| Formula | Space group | Case | Functional | Result | experiment |
|---|---|---|---|---|---|
| NiCu3Ca2As4 | P-4m2, No. 115 | neutral missing As atom (site 3 of 3), supercell of 30 atoms | DFT (PBEsol) | near-Fermi-level density of states (DOS, window half-width ≈ 0.4 eV) 0.449 states/eV per atom | - |
| PtTi3 | Pm-3n, No. 223 | - | r2SCAN+rVV10 | volume 16 Å³/atom | volume 15.91 Å³/atom (diffraction) |